DFT results

GaSe(0001) (P6_3/mmc)/hexagonal CdS(11-20) | r2SCAN+rVV10 | work of separation: 0.230 J/m² | shortest distance across: 3.54 Å | interface dipole: -0.314 eV
tetragonal Ta3B2(100) on PbFCl-type NdOCl(001) | r2SCAN+rVV10 with HSE06 band edges (remark: this method failed a lab check: a barrier's change between two metals on one substrate; 4f levels left out) | electron barrier: 1.56 eV | hole barrier: 4.38 eV
pyrite-type RuSe2(100)/cubic InP(110), lattice match 2 | r2SCAN+rVV10 | work of separation: 1.04 J/m² | shortest distance across: 2.37 Å | interface dipole: 0.0437 eV
rhombohedral CdCl2(0001)/hexagonal ZnO(0001)A | r2SCAN+rVV10 | work of separation: 0.751 J/m² | shortest distance across: 2.08 Å | interface dipole: -0.425 eV
tetragonal CaHCl(001)/cubic GaAs(100), lattice match 2 | r2SCAN+rVV10 | work of separation: 0.513 J/m² | shortest distance across: 2.76 Å | interface dipole: -0.334 eV
tetragonal TiAl(110)/monoclinic As2Te3(100) | r2SCAN+rVV10 | shortest distance across: 2.43 Å | interface dipole: -0.298 eV
cubic Rb2Te(110)/tetragonal CuInSe2(110) | r2SCAN+rVV10 | work of separation: 0.636 J/m² | shortest distance across: 2.84 Å | interface dipole: -2.13 eV
trigonal Ge2As2Te5(0001)/cubic CdS(111)A | r2SCAN+rVV10 | work of separation: 0.397 J/m² | shortest distance across: 3.16 Å | interface dipole: -0.496 eV
cubic AgSbF6(110)/cubic InSb(110) | r2SCAN+rVV10 | work of separation: 0.687 J/m² | shortest distance across: 2.36 Å | interface dipole: 1.87 eV
P6222 NbGe2(0001) on F-43m ZnTe(110) | r2SCAN+rVV10 | shortest distance across: 2.47 Å | interface dipole: -0.0796 eV
Fm-3m Pd(100) on I4mm Pb2ZrTiO6(110) [perovskite (100)] | r2SCAN+rVV10 | shortest distance across: 2.13 Å | interface dipole: 0.784 eV
SiC(110) (F-43m)/cubic CdSe(110) | r2SCAN+rVV10 | work of separation: 1.34 J/m² | shortest distance across: 2.23 Å | interface dipole: 0.511 eV
BaMo deposited on Al2O3 | DFT (r2SCAN) (remark: a learned potential made the glass; this method failed a lab check: effective work function on HfO₂) | effective work function: 3.22 eV
rhombohedral NiS(02-21)/cubic AlP(110) | r2SCAN+rVV10 (remark: this method failed a lab check: work of separation) | work of separation: 1.20 J/m²
antiperovskite Sr3BiN(110) on top of orthorhombic CsS(101) | r2SCAN+rVV10 with HSE06 band edges | valence offset (film less substrate): 2.49 eV | conduction offset (film less substrate): 0.510 eV
α-FeSi2 on Ge(001) | r2SCAN with HSE06 band edges | electron barrier: 0.559 eV | hole barrier: 0.0941 eV
cubic TiC(100) on rhombohedral CaCN2(11-20), lattice match 2 | r2SCAN+rVV10 with HSE06 band edges (remark: this method failed a lab check: a barrier's change between two metals on one substrate) | electron barrier: 2.65 eV | hole barrier: 2.20 eV
Fm-3m Co2FeAl(100) on Pm-3m HoTl(100) | r2SCAN+rVV10 | work of separation: 3.87 J/m² | shortest distance across: 2.48 Å | contact potential: 0.710 eV
fcc Co(110)/cubic SrZrO3(100), lattice match 3 | r2SCAN+rVV10 | shortest distance across: 1.94 Å | interface dipole: 1.60 eV
orthorhombic CaZrO3(010) on top of cubic AlP(110) | r2SCAN+rVV10 with HSE06 band edges | valence offset (film less substrate): -2.77 eV | conduction offset (film less substrate): 0.597 eV
orthorhombic niobium boride (Nb3B4) (#71) | DFT (r2SCAN) | volume: 10.5 Å³/atom [measured: volume = 10.97 Å³/atom (diffraction)]
rhombohedral indium niobium oxide (InNbO3) (#148) | DFT (r2SCAN) | volume: 17.7 Å³/atom
trigonal La2O2S(0001)/cubic InP(111)A, lattice match 2 | r2SCAN+rVV10 | work of separation: 1.32 J/m² | shortest distance across: 2.21 Å | interface dipole: -1.20 eV
orthorhombic P(010)/cubic PbS(100) | r2SCAN+rVV10 | work of separation: 0.413 J/m² | shortest distance across: 3.37 Å | interface dipole: 0.151 eV